* rock-salt MgS [Fm-3m], +2% biaxial strain in the (001) plane: PET-OMat-S (machine-learned potential) volume 18.4 Å³/atom; vs measured: unstrained MgS (Fm-3m): volume 17.61 Å³/atom (diffraction)
* rock-salt SrTe: PBEsol mean lattice thermal conductivity at 300 K 9.377 W/(m K), mean lattice thermal conductivity at 300 K with a single isotope of each element 9.681 W/(m K)
* Hf2WCN2 [P3m1], using the Nb2WCN2 cell parameters: PBEsol mean distance to the nearest neighbour 2.176 Å, mean distance from the Hf site to its 6 nearest neighbours 2.246 Å
* NaNCO [R3m]: WC computed band gap 4.53 eV
* VTaNbC3 (vanadium tantalum niobium carbide) [I4mm]: PET-OMAD-S (machine-learned potential) (remark: without LO-TO splitting) top optical phonon 761 cm-1
* BaGaSnH [P3m1]: HSE06@PBE (remark: doubtful: the step to a band edge, which was taken from another method's bands, may not hold here) computed smallest direct gap 0.717 eV
* BaGaGeH [P3m1]: PBEsol bulk modulus 49 GPa
* YScInN3 [P3m1]: PBE0 computed smallest direct gap 3.917 eV
* α-cristobalite SiO2 [P41212]: PBEsol lattice constant a 5.047 Å, lattice constant c 7.038 Å, density 2.226 g/cm³, mean distance to the nearest neighbour 1.620 Å; vs measured: a = 4.973, c = 6.926 Å (α-cristobalite), density 2.26 g/cm³ (cristobalite, X-ray density, phase in fly ash sintered at 1200 C, X-ray diffraction)
* half-Heusler TiCoAs: PET-OMat-S+D3(BJ) (machine-learned potential) bulk modulus 174 GPa
* NaGe2 (sodium germanide) [P-3m1]: PBEsol elastic constant C13 15.89 GPa, elastic constant C33 34.01 GPa, elastic constant C44 9.69 GPa, Poisson's ratio (Hill average) 0.282, longitudinal speed of sound in a polycrystal 3.755 km/s, transverse speed of sound in a polycrystal 2.068 km/s
* MgO (magnesium oxide): PBEsol mean electron mass 0.34 m_e
* zinc-blende GaN [F-43m]: GW (G0W0@LDA) computed band gap 3.07 eV; vs measured: band gap 3.23 eV (cubic, 300 K)
* AlB2-type MgB2 [P6/mmm], (11-20) in-plane biaxial strain of -0.8%: PBEsol density of states within about 0.2 eV of the Fermi level 0.232 states/eV per atom, mean Fermi velocity 8.469 10⁵ m/s, Drude plasma energy (mean over directions) 7.204 eV, resistivity times mean free path, ρλ (mean over directions) 8.799 10⁻¹⁶ Ω m², energy relative to the unstrained cell 1.389 meV/atom, mean in-plane stress, positive in tension -3.113 GPa; vs measured: unstrained MgB2 (P6/mmm): plasma energy 6.3 eV (in the basal plane, 295 K, ellipsometry and reflectivity)
* YC2 [P6/mmm]: PBEsol density 6.476 g/cm³, mean distance to the nearest neighbour 1.986 Å, lattice constant a 2.922 Å, lattice constant c 3.917 Å, mean distance from the C site to its 3 nearest neighbours 1.687 Å; vs measured: YC2 (I4/mmm): density 4.58 g/cm³ (X-ray density)
* intermetallic RuWMo2 [Fm-3m]: PBEsol (remark: without LO-TO splitting) top optical phonon 180 cm-1